First-principles data

Mg2TeSe (space group P4/mmm), 3 + 3 superlattice; HSE06 hybrid DFT; calculated band gap: 1.43 eV
CaAl3 (space group Fm-3m), on the lattice of CaMg3; HSE06 hybrid DFT; calculated band gap: 0.00 eV
monoclinic hafnia; GGA-PBEsol; calculated band gap: 3.97 eV [expt.: band gap 5.7 eV (monoclinic)]
AgCu5 (space group P4/mmm); HSE06 hybrid DFT; calculated band gap: 0.00 eV
Zr2PdN (space group R3m), on the lattice of Ti2PdN; HSE06 hybrid DFT; calculated band gap: 0.00 eV
ordered W0.25Mo0.75S0.25Se1.75 (space group P3m1); r2SCAN+D3(BJ)-ATM+SOC; calculated band gap: 0.64 eV
MnCu4In (space group F-43m); WC; calculated band gap: 0.00 eV
FeSi2 (space group Fm-3m), +2.4% biaxial strain in the (001) plane; HSE06 hybrid DFT; calculated band gap: 0.00 eV [expt.: unstrained FeSi2 (β, Cmce): band gap 0.86 eV (quasidirect)]
GaAsSiTe (space group P3m1); HSE06+D3(BJ); calculated band gap: 0.36 eV
CuHgInTe3 (space group Cm); vdW-DF-cx; calculated band gap: 0.00 eV
La2Zn2AsSbO2 (space group P4mm), +2.4% biaxial strain in the (001) plane; r2SCANh; calculated band gap: 0.88 eV
Y3GaC (space group Pm-3m); PBEsol+U; calculated band gap: 0.00 eV
trigonal selenium (space group P3121), +0.8% biaxial strain in the (11-20) plane; rev-vdW-DF2; calculated band gap: 0.46 eV [expt.: unstrained Se (gray, helical chains, P3121): band gap 1.84 eV]
WRh (space group P4/mmm); HSE06 hybrid DFT; calculated band gap: 0.00 eV [expt.: WRh (phase not stated): band gap 0 eV (a metal, no gap)]
VZrCN (space group I41md); optB88-vdW; calculated band gap: 0.00 eV
delafossite silver aluminum oxide (space group R-3m), +1% biaxial strain in the (0001) plane, other dimensions held; r2SCAN meta-GGA; calculated band gap: 1.85 eV [expt.: unstrained AgAlO2 (3-layer polytype, R-3m): band gap 3.2 eV (powder, diffuse reflectance)]
In4Al3P6As (space group R3m); SCAN+rVV10; calculated band gap: 1.35 eV
SnGe3C2 (space group P3m1), -1.6% biaxial strain in the (0001) plane; HSE06 hybrid DFT; calculated band gap: 0.00 eV
TiNb2AlC2 (space group P63/mmc); rev-vdW-DF2; calculated band gap: 0.00 eV
Sr2PdPtH8 (space group C2/m); HSE06 hybrid DFT; calculated band gap: 2.41 eV
pyrite-type zinc peroxide; DSH; calculated band gap: 5.92 eV [expt.: ZnO2 (Pa-3): band gap 4.6 eV (nanostructure, optical absorption)]
IrCu7 (space group Fm-3m); HSE03+SOC; calculated band gap: 0.00 eV
Ti3Si (space group Cmcm); HSE06 hybrid DFT; calculated band gap: 0.00 eV
ordered Hf0.5Zr1.5GeN (space group P3m1); vdW-DF-cx; calculated band gap: 0.00 eV
NbRu2Al (space group Fm-3m), +0.5% biaxial strain in the (001) plane; rev-vdW-DF2; calculated band gap: 0.00 eV
Na2LiH2At (space group I4/mmm); HISS; calculated band gap: 4.32 eV
2H-tungsten diselenide, +3.6% shear strain between [11-20] and [1-100]; HSE06+D3; calculated band gap: 1.51 eV [expt.: unstrained WSe2 (2H, P63/mmc): band gap 1.2 eV]
Co4CuAgAl2 (space group Cmmm); HISS; calculated band gap: 0.00 eV
SrGeO2 (space group Pmmn); HSE06 hybrid DFT; calculated band gap: 2.90 eV
Mg2STe (space group R3m); DSH; calculated band gap: 2.87 eV
K2NaH2F (space group Cm), +2.4% biaxial strain in the (001) plane; mBEEF; calculated band gap: 3.89 eV
Ga4BP5 (space group I-4); HISS; calculated band gap: 2.41 eV